Simulation summary

At the PBEsol level, FeCoNi2 (P4/mmm, #123) shows a volumetric mass density of 9.102 g/cm³, a nearest-neighbor distance averaged over all atoms of 2.442 Å, an a-axis lattice constant of 3.454 Å, a lattice parameter c of 3.550 Å and an average bond length from Co to its 12 closest atoms of 2.465 Å.
According to HSE06, AgAuAl2S4 (P3m1, #156) (3/3 SL) has a volumetric mass density of 5.537 g/cm³, a nearest-neighbor distance averaged over all atoms of 2.392 Å, an a-axis lattice constant of 3.511 Å, a lattice parameter c of 41.05 Å, an average bond length from Ag to its 4 closest atoms of 2.650 Å and an average bond length from Au to its 4 closest atoms of 2.645 Å.
According to PBEsol, Gd2SbO2 (I4/mmm, #139) has a volumetric mass density of 7.941 g/cm³, a nearest-neighbor distance averaged over all atoms of 2.486 Å, an a-axis lattice constant of 3.841 Å, a lattice parameter c of 13.28 Å and an average bond length from Sb to its 20 closest atoms of 3.692 Å. Experiment gives it a = 3.89 Å (single crystal, 293 K, single-crystal X-ray diffraction).
At the HSE06 level, TiGeO4 (P-42_1m, #113) (2/2 SL) shows a volumetric mass density of 5.205 g/cm³, a nearest-neighbor distance averaged over all atoms of 1.895 Å, an a-axis lattice constant of 4.484 Å, a lattice parameter c of 5.855 Å, an average bond length from Ge to its 6 closest atoms of 1.896 Å and an average bond length from Ti to its 6 closest atoms of 1.949 Å.
At the r2SCAN level, Co2ZrGe2 (I4/mmm, #139) shows a volumetric mass density of 8.193 g/cm³, a nearest-neighbor distance averaged over all atoms of 2.418 Å, an a-axis lattice constant of 3.794 Å, a lattice parameter c of 9.977 Å and an average bond length from Ge to its 5 closest atoms of 2.316 Å.
At the r2SCAN level, Ni2BC (Amm2, #38) (3/3 SL) shows a volumetric mass density of 7.191 g/cm³, a nearest-neighbor distance averaged over all atoms of 1.782 Å, an a-axis lattice constant of 8.433 Å, a b of 3.238 Å, a lattice parameter c of 7.113 Å and an average bond length from B to its 2 closest atoms of 1.716 Å.
At the PBEsol level, Ti4CrWAl4 (P4/m, #83) shows a volumetric mass density of 5.591 g/cm³, a nearest-neighbor distance averaged over all atoms of 2.599 Å, an a-axis lattice constant of 6.904 Å, a lattice parameter c of 3.335 Å and an average bond length from Al to its 9 closest atoms of 2.665 Å.
At the r2SCAN level, BaCaAg4 (Pmma, #51) (2/2 SL) shows a volumetric mass density of 6.366 g/cm³, a nearest-neighbor distance averaged over all atoms of 2.946 Å, an a-axis lattice constant of 4.821 Å, a b of 3.959 Å, a lattice parameter c of 16.64 Å and an average bond length from Ba to its 12 closest atoms of 3.462 Å.
According to HSE06, SnGeO4 (P-42_1m, #113) (2/2 SL) has a volumetric mass density of 6.655 g/cm³, a nearest-neighbor distance averaged over all atoms of 1.916 Å, an a-axis lattice constant of 4.582 Å, a lattice parameter c of 6.070 Å, an average bond length from Sn to its 6 closest atoms of 2.042 Å and an average bond length from Ge to its 6 closest atoms of 1.909 Å.
According to HSE06, SnSeS (Pc, #7) (2/2 SL) has a volumetric mass density of 4.012 g/cm³, a nearest-neighbor distance averaged over all atoms of 2.448 Å, an a-axis lattice constant of 6.657 Å, a b of 8.693 Å, a lattice parameter c of 6.640 Å and a β (conventional cell) of 98.15 degrees.
According to PBEsol, Pd2Pt2CoNi (P4mm) (1 + 1 superlattice) has a volumetric mass density of 14.81 g/cm³, a nearest-neighbor distance averaged over all atoms of 2.587 Å, an a-axis lattice constant of 2.698 Å, a lattice parameter c of 22.19 Å, an average bond length from Pt to its 12 closest atoms of 2.698 Å and an average bond length from Pd to its 12 closest atoms of 2.695 Å.
According to r2SCAN, Ir3SiGe (P2/m) (1 + 1 superlattice) has a volumetric mass density of 15.22 g/cm³, a nearest-neighbor distance averaged over all atoms of 2.427 Å, an a-axis lattice constant of 5.240 Å, a b of 4.031 Å, a lattice parameter c of 6.997 Å and a β (conventional cell) of 90.22 degrees.
At the HSE06 level, ZrTiGe2O8 (I-4m2) (1 + 1 superlattice) shows a volumetric mass density of 5.160 g/cm³, a nearest-neighbor distance averaged over all atoms of 1.789 Å, an a-axis lattice constant of 6.533 Å, a lattice parameter c of 6.219 Å, an average bond length from Zr to its 8 closest atoms of 2.193 Å and an average bond length from Ti to its 8 closest atoms of 2.127 Å.
According to HSE06+D3, Mo3WTe4Se4 (Pm, #6) has a volumetric mass density of 7.966 g/cm³, a nearest-neighbor distance averaged over all atoms of 2.570 Å, an a-axis lattice constant of 5.820 Å, a b of 3.373 Å, a lattice parameter c of 13.78 Å and a β (conventional cell) of 90.08 degrees.
According to r2SCAN, W2IrPt (Pmm2) (3 + 3 superlattice) has a volumetric mass density of 20.73 g/cm³, a nearest-neighbor distance averaged over all atoms of 2.722 Å, an a-axis lattice constant of 2.760 Å, a b of 13.42 Å, a lattice parameter c of 4.897 Å and an average bond length from Pt to its 12 closest atoms of 2.785 Å.
At the r2SCAN level, Mo2FeCoIr4 (Pmmm, #47) (2/2 SL) shows a volumetric mass density of 16.56 g/cm³, a nearest-neighbor distance averaged over all atoms of 2.654 Å, an a-axis lattice constant of 3.751 Å, a b of 3.790 Å, a lattice parameter c of 15.18 Å and an average bond length from Fe to its 12 closest atoms of 2.667 Å.